Computed values

compound; symmetry; system; method; remark; result; lab value
KBiNb2O6; P4/mmm, no. 123; -; PBE; -; "density 6.586 g/cm³; ⟨d_NN⟩ 2.188 Å; cell parameter a 4.043 Å; unit-cell edge length c 8.173 Å; avg. NN distance at the Bi site (12 neighbors) 2.856 Å"; -
PbGe15; P3m1; -; GFN1-xTB (tight binding); without LO-TO splitting; maximum zone-center phonon frequency (no LO-TO splitting) 234 cm^-1; -
CsI3; I4/mmm; -; LDA; -; atomic volume 39.0 Å³/atom; CsI3 (Pnma): volume 47.45 Å³/atom (diffraction)
cubic SrTiO3; Pm-3m; +1% uniaxial strain along [110]; GW (G₀W₀@PBE); -; calculated lowest direct band-gap energy E_dir 3.591 eV; unstrained SrTiO3 (cubic perovskite, Pm-3m): smallest direct gap 3.75 eV (Γ-Γ)
thenardite-type silver sulphate; -; -2% (100) biaxial strain; r²SCAN; -; "hole effective mass (harmonic mean over directions) 1.417 m0; E_strained − E_unstrained 2.787 meV per atom; average of the two in-plane principal stresses (tension taken as positive) -1.462 GPa"; -
TiGeO4; F-43m, no. 216; -; B3PW91; -; calculated lowest direct band-gap energy E_dir 6.423 eV; -
Na2TaNbO6; R3, no. 146; -; r²SCAN; -; formation energy -2.80 eV per atom; -
TiSnO4; Pnc2, no. 30; uniaxial strain ∥ [010]: -2.4%; GLLB-SC; doubtful; hole effective mass (harmonic mean over directions) 1.823 m0; -
Fe4CoPt2Ni; Cm; -1.5% biaxial strain in the (001) plane; PBEsol; -; "electronic density of states near the Fermi level (within about 0.2 eV) 0.851 states/eV per atom; spin polarization P close to the Fermi level -34.36 %; largest single-site spin moment (m_max) 2.744 μB; E_strained − E_unstrained 4.744 meV per atom; average of the two in-plane principal stresses (tension taken as positive) -4.410 GPa"; -
CSiO4; P321; -; r²SCAN; -; atomic volume 11.3 Å³/atom; -
CuPt-ordered Ga0.5Al0.5As; R3m, no. 160; -; PBEsol; -; average electron effective mass 0.06 m0; -
CeTe3 (cerium tritelluride); -; sheet, under an in-plane biaxial strain of -2%; PBE; -; work function φ 4.39 eV; -
TaPbSe2; P-6m2, no. 187; under an applied pressure of 3 GPa; r²SCAN; -; atomic volume 23.6 Å³/atom; TaPbSe2 (P-6m2) at ambient pressure: volume 23.96 Å³/atom (diffraction)
Li4MoFe3P4; Amm2, no. 38; -3% (100) biaxial strain; PBE; -; "electronic density of states near the Fermi level (within about 0.4 eV) 0.501 states/eV per atom; spin polarization P close to the Fermi level -30.67 %; largest single-site spin moment (m_max) 1.350 μB; average of the two in-plane principal stresses (tension taken as positive) -4.710 GPa"; -
α-gallium; -; uniaxial strain ∥ [010]: +2%; PBEsol; -; atomic volume 19.6 Å³/atom; unstrained Ga (Cmce): volume 19.59 Å³/atom (diffraction)
TiOF (titanium(III) oxyfluoride); R-3m, no. 166; +1% (0001) biaxial strain; PBE; -; total magnetic moment per atom 0.33 μB per atom; -